Calculated properties

- ZrPCl in P3m1: LDA (VWN) computed min. direct gap 1.835 eV
- HfN in P6<sub>3</sub>/mmc: PBEsol (remark: doubtful) average v<sub>F</sub> 5.330 10⁵ m/s
- ZrSiO<sub>4</sub> in P6<sub>3</sub>mc: HSE06@PBE computed E<sub>gap</sub> 6.49 eV; vs observed: ZrSiO4 (I41/amd): band gap = 7.1 eV (estimate from synchrotron-excited luminescence spectra)
- hcp Sc in P6<sub>3</sub>/mmc, at 4.5 GPa: PBE lattice constant a 3.243 Å, unit-cell parameter c 5.028 Å, density 3.260 g/cm3, average nearest-neighbor distance ⟨d<sub>NN</sub>⟩ 3.135 Å, d<sub>min</sub>(Sc–first shell) 3.135 Å, maximum first-shell bond length around scandium 3.243 Å; vs observed: Sc (P63/mmc) at ambient pressure: a = 3.31, c = 5.27 Å (293 K); Sc (hexagonal close packed, P63/mmc) at ambient pressure: density = 2.989 g/cm³ (298 K)